Simulation summary

[r²SCAN] ScIn2Sn in P4/mmm: mean atomic volume = 23 Å^3/atom
[r2SCAN+U] NiTiWO6 in P-31c: stiffness coefficient c11 = 348 GPa, stiffness coefficient c12 = 155 GPa, stiffness coefficient c13 = 80.9 GPa, stiffness coefficient c33 = 197 GPa, stiffness coefficient c44 = 66.6 GPa, stiffness coefficient c15 = -5.9 GPa
[r2SCAN+rVV10] RbGaS2 in C2/c: mean atomic volume = 26 Å^3/atom [experiment: volume 26.01 Å³/atom (293 K, diffraction)]
[r2SCAN+rVV10 shifted to the HSE06 gap] BaAg2GeSe3S in Cm: calculated offset of the absorption onset above the band gap = 1.28 eV, direct absorption edge (α = 10 μm⁻¹) = 2.83 eV, α_dir(589 nm) = 0.15 per μm, ideal PCE at 0.5 μm absorber thickness (direct transitions only) = 6.3 %